Calculated properties

Within PET-OMat-S (machine-learned potential), Sn4C3Ge in P-4m2 is found to have a minimum optical phonon frequency ω_min at the Γ point (imaginary modes negative) of 60.48 cm^-1. TaSi2C3 in P3m1 was studied in DFT-PBEsol, where its atomic volume equals 12 Å³/atom. Within PBE+D3(BJ), HfMoS4 in Pm (+2% (001) biaxial strain, out-of-plane dimension fixed) is found to have a density of states N(E) averaged over approximately E_F ± 0.2 eV of 0.584 states/eV per atom, an energy relative to the unstrained structure of 9.923 meV/atom and a direction-averaged in-plane stress σ_ip (positive for tension) of 4.253 GPa. Within DFT-r2SCAN, KMgWNbO6 in F-43m is found to have a ΔH_f of -2.4 eV atom⁻¹. lanthanum scandate in P3m1 was studied in HSE03, where its calculated E_gap equals 4.9 eV. As measured, LaScO3 (Pnma) has a band gap of 6.0 eV (onset of optical conductivity). B3 zirconium carbide was studied in DFT-PBEsol, where its calculated E_gap equals 0.4 eV. Within SevenNet-l3i5 (machine-learned potential), Zn3SeTe2 in I-4m2 (ε_[001] = +1.2%, uniaxial) is found to have an atomic volume of 28 Å³/atom. Within DFT-PBE, Cr2AlO4 in I4_1/amd is found to have an atomic volume of 10 Å³/atom. MgZn3S3Te in P3m1 (ε = +3% along [11-20], all other strain components zero) was studied in PBE+D3(BJ), where its calculated smallest direct gap equals 0.313 eV. ZrSnSi2O8 in Immm (biaxially strained by -1.5% in the (001) plane) was studied in DFT-PBEsol, where its m_h* (harmonic average over directions) equals 1.540 m₀, its energy relative to the unstrained structure equals 11.35 meV/atom and its direction-averaged in-plane stress σ_ip (positive for tension) equals -11.83 GPa. NaV2S4 in P2/m was studied in DFT-PBE, where its magnetic moment per atom equals 0.1 μB/atom. Within PBE+D3(BJ)+U, ZnSnO2 in Pmm2 (remark: doubtful) is found to have a m_h* (harmonic average over directions) of 1.422 m₀.